* MgO, (0001) film, about 11 Å thick, with Zn for the outermost Mg: LDA IP 6.21 eV
* SrAl₂Si₂ (P-3m1), (11-20) face, thickness t = 8.4 Å: r2SCAN IP 3.77 eV
* MgZnO2 (P3m1), (11-20) surface, 4.9 Å film: PBE IP 5.21 eV
* zinc-blende InSb (F-43m), (110) surface, 9.4 Å film: TPSS IP 4.57 eV [experiment: ionisation energy = 4.84 eV (single crystal, (110) face, 1x1 surface)]
* AsP (C2), nanosheet, 1-layer: HSEsol IP 4.99 eV
* SnGeTe2 (Cm), (010) surface, 8.6 Å film: r2SCAN IP 4.55 eV
* GeSe2 (I-42d), (110) surface, 8.5 Å film: HSE06 IP 6.81 eV
* InGaP₂ (P3m1), (11-20) face, thickness t = 6.0 Å: LDA IP 5.66 eV
* scheelite-type YVO₄ (I4₁/a), (001) face, thickness t = 8.5 Å: PBE IP 7.27 eV
* Pb₂SSe (R-3m), (11-20) face, thickness t = 8.6 Å: PBE IP 4.75 eV
* GaP, (110) face, thickness t = 9.7 Å: WC IP 5.33 eV [experiment: ionisation energy = 6.01 eV ((110) face)]
* PtPI (P3m1), nanosheet, 1-layer: LDA (remark: doubtful) IP 4.47 eV
* theta-Al₂O₃, (110) face, thickness t = 11.4 Å: PBEsol IP 6.58 eV
* ottemannite Sn2S3 (Pnma), (010) surface, 5.7 Å film: PBE IP 5.67 eV [experiment: Sn2S3 (Pnma): ionisation energy = 4.66 eV (single crystal, 300 K, XPS)]
* Sb2S3, sheet: r2SCAN IP 6.24 eV
* GaPO₄ (C222₁), (110) face, thickness t = 5.0 Å: PBE IP 8.14 eV
* Mg₄S₃Te (P3m1), (11-20) face, thickness t = 6.2 Å: PBEsol IP 5.71 eV
* BiSb₃SeTe₅ (Cm), (010) face, thickness t = 8.5 Å: PBE IP 4.93 eV
* alpha-quartz GeO2 (P3221), (0001) surface, 9.6 Å film: PBE0@PBE IP 10.05 eV
* Sn₂SSe₃ (Pm), nanosheet, 2 ML: PBE+D3(BJ) (remark: doubtful) IP 6.07 eV
* TiWO₅ (Pmn2₁), (100) face, thickness t = 7.6 Å: PBEsol IP 7.00 eV
* Zn₂STe (R3m), (11-20) face, thickness t = 8.1 Å: WC IP 5.49 eV
* HfSi₄C₅ (I-4), (100) face, thickness t = 10.6 Å: MS2 IP 5.07 eV
* AlSb (F-43m), (110) surface, 11.0 Å film: r²SCAN+D3(BJ) IP 5.06 eV [experiment: ionisation energy = 5.22 eV (single crystal, (110) face, 2e+17 carriers per cm³, 300 K, p-type, photoemission threshold)]
* HgZnSe₂ (P3m1), (11-20) face, thickness t = 6.3 Å: PBE+D3(BJ) IP 5.74 eV
* MgZn₃S₂Se₂ (P3m1), (11-20) face, thickness t = 8.0 Å: PBE IP 5.97 eV
* InGaAlN₃ (Cm), (010) face, thickness t = 6.5 Å: HSE06@PBE IP 6.33 eV
* In₂WO₆ (P4₂/mnm), (001) face, thickness t = 14.5 Å: WC IP 4.64 eV
* Ga₃Al₂As₃Sb₂ (I-4m2), (100) face, thickness t = 8.4 Å: PBE IP 4.78 eV
* CrCl₃, nanosheet: r2SCAN IP 7.29 eV
* 10H-PbI2 (P3m1), sheet, 2 layers: HSE06@PBE IP 6.76 eV
* ZnP₂O₆ (C2/c), (001) face, thickness t = 9.5 Å: HSE06@PBE IP 8.68 eV